First-principles data

compound & symmetry & system & method & remark & calculated smallest direct gap [eV] & measured \\
\hline
calcium dichloride (CaCl$_2$) & - & (111) slab, about 8 Å thick, with I for the outermost Cl & HSE06@PBE & - & 5.785 & - \\
monoclinic Al$_6$AsP$_4$Sb & Cm, No. 8 & (010) slab, 11.9 Å film & PBEsol & - & 1.052 & - \\
orthorhombic HfS$_4$Sn & Imma, No. 74 & - & PBE0@PBE & - & 1.841 & - \\
BiSbSeTe2 & R3m & - & HSE06 & - & 0.466 & - \\
SnO2 & P3221 & - & PBEsol & - & 1.784 & SnO2 (tetragonal, P42/mnm): band gap 3.54 eV (300 K) \\
1T-HfS2 & P-3m1 & sheet, 2 layers & PBE+D3(BJ) & - & 2.015 & - \\
zircon-type hafnium(IV) silicate & - & (110) slab, 11.6 Å film & PBEsol & - & 4.604 & - \\
GaAlO3 & R-3 & (0001) surface, 17.9 Å film & HSE06@PBE & - & 5.297 & GaAlO3 (alloy, R-3c): band gap 6.45 eV (film, XPS energy-loss onset) \\
hexagonal trisodium bismuthide & P6$_3$/mmc, No. 194 & (0001) slab, 14.4 Å film & HSE06 & - & 0.455 & Na3Bi (P63/mmc): band gap 0.3 eV (film, 2 layers, 5 K, scanning tunnelling spectroscopy) \\
trigonal AgCl$_2$Cu & P3m1, No. 156 & - & HSE06 & - & 2.043 & - \\
wurtzite gallium mononitride & P6$_3$mc, No. 186 & (10$\bar{1}$0) slab, 5.6 Å film & HSE06@PBE & - & 3.075 & bulk GaN (hexagonal, P63mc): band gap 3.4 eV \\
tetragonal ordered YSc$_{0.5}$In$_{0.5}$N$_2$ & I4/mmm, No. 139 & - & BLYP & - & 0.475 & - \\
wurtzite aluminium nitride & P6$_3$mc, No. 186 & (11$\bar{2}$0) slab, 7.8 Å film & PBEsol & - & 2.749 & bulk AlN (wurtzite, P63mc): band gap 6.2 eV (300 K, direct) \\
lanthanum gallium oxide (LaGaO$_3$) & - & (100) slab, about 8 Å thick & PBEsol & - & 2.705 & - \\
tetragonal Pb$_4$Se$_5$Sn & I4/mmm, No. 139 & - & PBE & doubtful: the gap is so narrow that the bands may be crossed or inverted & 0.037 & - \\
wurtzite gallium monophosphide & - & (10$\bar{1}$0) slab, 6.7 Å film & HSE06@PBE & - & 2.360 & GaP (P63mc): band gap 2.19 eV (nanostructure, film, 10 K, photoluminescence excitation) \\
orthorhombic magnesium silicon diphosphide (MgSiP$_2$) & Pna2$_1$, No. 33 & - & HSE06 & - & 2.693 & MgSiP2 (chalcopyrite, I-42d): band gap 2.03 eV (298 K, pseudodirect, E perpendicular to c, photoconductivity) \\
monoclinic ordered W$_{0.5}$Mo$_{0.5}$S$_{1.5}$Se$_{0.5}$ & Cm, No. 8 & 2D slab, 1 layer & PBE & - & 1.717 & - \\
In2AlPAs2 & P3m1 & - & revPBE & - & 0.445 & - \\
orthorhombic CaF$_4$Mg & Cmmm, No. 65 & (010) slab, 7.1 Å film & HSE06@PBE & - & 8.191 & - \\
Pb2SSe & P4/mmm & (110) surface, 6.0 Å film & HSE03 & - & 1.793 & bulk PbS0.5Se0.5 (alloy, Fm-3m): band gap 0.33 eV (300 K) \\
hexagonal boron nitride (BN) & P$\bar{6}$m2, No. 187 & 2D slab, 3 layers & r2SCAN & - & 5.267 & BN (hexagonal layered, P63/mmc): smallest direct gap 6.36 eV (film, 300 K, photocurrent excitation spectroscopy) \\
orthorhombic MgO$_2$Sr & Pnma, No. 62 & (001) slab, 10.8 Å film & PBE+D3(BJ) & - & 2.920 & - \\
monoclinic ordered W$_{0.5}$Mo$_{0.5}$SeTe & Cm, No. 8 & 2D slab, 1 layer & HSE06@PBE & - & 1.812 & - \\
GeTe & - & (10-10) film, about 7 Å thick & PBE & - & 0.433 & - \\
wurtzite mercury(II) telluride & - & (10$\bar{1}$0) slab, 12.0 Å film & HSE06 & - & 0.994 & bulk HgTe (F-43m): band gap 0.0 eV (300 K) \\
pyrite-type AlHO$_2$ & - & (001) slab, 7.1 Å film & HSE06@PBE & - & 5.778 & - \\
Si2GeN4 & P21/m & - & HSE06@PBE & - & 5.384 & - \\
monoclinic ordered WS$_{0.5}$Se$_{1.5}$ & C2/m, No. 12 & - & LDA & - & 1.353 & - \\
Na2HF & P4/mmm & (110) surface, 4.7 Å film & HSE06@PBE & - & 5.013 & - \\
trigonal Pt$_2$S$_6$Sn & P$\bar{3}$1m, No. 162 & - & PBEsol & - & 1.307 & - \\
Pb3SnO4 & Pm & sheet, 2 layers & LDA & - & 1.612 & - \\